Calculated properties

At the HSE06+D3 level, Ga2SeS2 (space group R3m, #160) shows a computed bandgap energy of 1.74 eV.
At the HSE level, LiCuGe2Te3 (space group Cm, #8) shows a computed bandgap energy of 1.27 eV.
At the r²SCAN level, Li2AuSn (space group F-43m, #216) shows a computed bandgap energy of 0.00 eV.
When KTaO3 (Pm-3m) is measured, the band gap is 3.5 eV (n-type). According to DD-RSH-CAM with spin-orbit coupling, cubic potassium metatantalate has a computed bandgap energy of 4.43 eV.
According to HSE, AgZn2InTe4 (space group I-42m, #121) has a computed bandgap energy of 1.53 eV.
Measurements on ZnGeP2 (I-42d) find a band gap of 2.2 eV (chalcopyrite, 0 K, direct). According to HSE, chalcopyrite ZnGeP2 (space group I-42d) has a computed bandgap energy of 1.89 eV.
According to HSE, Hg2CdZnTe4 (space group I-42m, #121) has a computed bandgap energy of 0.84 eV.
In the lab, SiSe2 (phase not stated) shows a band gap of 2.4 eV. According to HSE06+D3, silicon(IV) selenide (SiSe2) (space group P-3m1, #164) has a computed bandgap energy of 1.04 eV.
At the HSE level, HgMo3Te2Se4 (space group P-6m2, #187) shows a computed bandgap energy of 1.05 eV.
According to r²SCAN+rVV10, AgScS2 (space group R3m, #160) has a computed bandgap energy of 1.47 eV.
According to r²SCAN, ScRu3B (space group Pm-3m) has a computed bandgap energy of 0.00 eV.
At the HSE06+D3 level, In2GaSiS3 (space group P-3m1, #164) shows a computed bandgap energy of 1.51 eV.
In the lab, GeTe (amorphous) shows an optical gap of 0.7 eV (298 K, Tauc extrapolation, optical absorption). At the r²SCAN+rVV10 level, germanium(II) telluride (GeTe) (space group P63mc, #186) shows a computed bandgap energy of 0.31 eV.
At the HSE06+D3 level, phosphorus(III) fluoride (PF3) (space group R3m, #160) shows a computed bandgap energy of 7.47 eV.
According to HSE, Li2Si2O5 (space group Pbcn) has a computed bandgap energy of 7.27 eV.
At the GGA-PBEsol level, MnSiP5 (space group P1) shows a computed bandgap energy of 0.10 eV.
At the HSE level, CH2O2F2·HF (space group P-1, #2) shows a computed bandgap energy of 9.13 eV.
At the HSE level, NiPSe (space group Pbcn) shows a computed bandgap energy of 1.56 eV.
According to r²SCAN+rVV10, Cs2HgSnTe4 (space group I-42m) has a computed bandgap energy of 0.89 eV.
At the HSE level, CuGaAlF7 (space group Imma, #74) shows a computed bandgap energy of 3.15 eV.
At the B3LYP level, NaLiAlBTe4 (space group I-4) shows a computed bandgap energy of 3.08 eV.
At the HSE level, BiTa3O9 (space group Pc, #7) shows a computed bandgap energy of 4.41 eV.
In experiments on BiNiO3 (triclinic distorted perovskite, P-1), the band gap is 1.1 eV (powder, soft X-ray emission and absorption). According to r²SCAN+U, bismuth nickel oxide (BiNiO3) (space group Pnma, #62) has a computed bandgap energy of 1.55 eV.
At the evGW0 level, CdIr2Se4 (space group Fd-3m, #227) shows a computed bandgap energy of 1.52 eV.